Computed values

crystal; symmetry; system; theory; remark; result; measured
CH6B6As; P-3m1; window: 700 1400; r2SCAN; -; "frequency of the most intense Raman mode in the 700–1400 cm⁻¹ range 858 cm-1; Raman scattering efficiency of the strongest peak in the 700–1400 cm⁻¹ range 50.4 10⁻⁹ per cm and steradian; total Raman dS/dΩ (non-LO modes, 700–1400 cm⁻¹) 158.0 10⁻⁹ per cm and steradian; fraction of the full spectrum's integrated Raman intensity due to the strongest line from 700 to 1400 cm⁻¹ 7 %; highest Γ-point phonon frequency without LO–TO splitting 3181 cm-1"; -
CsHO4W; No. 4; -; r2SCAN; with a line 84% as strong at 753 cm⁻¹; frequency of the most intense Raman mode in the 700–1400 cm⁻¹ range 908 cm-1; -
O6Se2Ti; No. 147; window: 700 1400; r2SCAN; -; "frequency of the most intense Raman mode in the 700–1400 cm⁻¹ range 929 cm-1; Raman scattering efficiency of the strongest peak in the 700–1400 cm⁻¹ range 5.3 10⁻⁹ per cm and steradian; total Raman dS/dΩ (non-LO modes, 700–1400 cm⁻¹) 5.3 10⁻⁹ per cm and steradian; integrated intensity of the strongest Raman peak between 700 and 1400 cm⁻¹ relative to the total above 50 cm⁻¹ (LO modes excluded) 0.0 %; highest Γ-point phonon frequency without LO–TO splitting 929 cm-1"; -
Ag3CsO16Re4; No. 5; window: 700 1400; r2SCAN; -; "frequency of the most intense Raman mode in the 700–1400 cm⁻¹ range 971 cm-1; Raman scattering efficiency of the strongest peak in the 700–1400 cm⁻¹ range 305.9 10⁻⁹ per cm and steradian; total Raman dS/dΩ (non-LO modes, 700–1400 cm⁻¹) 1127.1 10⁻⁹ per cm and steradian; fraction of the full spectrum's integrated Raman intensity due to the strongest line from 700 to 1400 cm⁻¹ 16 %; highest Γ-point phonon frequency without LO–TO splitting 1000 cm-1"; -
lanthanum(III) tungstate (La2W3O12); No. 15; window: 700 1400; r2SCAN; -; "frequency of the most intense Raman mode in the 700–1400 cm⁻¹ range 939 cm-1; Raman scattering efficiency of the strongest peak in the 700–1400 cm⁻¹ range 194.6 10⁻⁹ per cm and steradian; total Raman dS/dΩ (non-LO modes, 700–1400 cm⁻¹) 488.1 10⁻⁹ per cm and steradian; fraction of the full spectrum's integrated Raman intensity due to the strongest line from 700 to 1400 cm⁻¹ 18 %; highest Γ-point phonon frequency without LO–TO splitting 959 cm-1"; highest zone-centre phonon = 950 cm⁻¹ (alpha, modulated scheelite-type, powder, 300 K, Raman scattering)
scheelite calcium tungsten oxide; -; window: 700 1400; PBEsol; -; "frequency of the most intense Raman mode in the 700–1400 cm⁻¹ range 899 cm-1; Raman scattering efficiency of the strongest peak in the 700–1400 cm⁻¹ range 487.5 10⁻⁹ per cm and steradian; total Raman dS/dΩ (non-LO modes, 700–1400 cm⁻¹) 561.0 10⁻⁹ per cm and steradian; integrated intensity of the strongest Raman peak between 700 and 1400 cm⁻¹ relative to the total above 50 cm⁻¹ (LO modes excluded) 36 %; highest Γ-point phonon frequency without LO–TO splitting 906 cm-1"; highest zone-centre phonon = 912 cm⁻¹ (scheelite, quoted from earlier observation)